DFT results

SnSi4C5 (R3m), +3% uniaxial strain along [11-20] by GGA-PBEsol => atomic volume 11.6 Å^3/atom
SnC2O6 (C2) by MACE-MPA-0 (machine-learned potential) => atomic volume 10.7 Å^3/atom
GeRuSi (F-43m) by SevenNet-l3i5 (machine-learned potential) => atomic volume 16.2 Å^3/atom
wurtzite BN by PET-OMAD-S (machine-learned potential) => atomic volume 5.9 Å^3/atom; vs observed: BN (F-43m): volume = 5.91 Å³/atom (diffraction)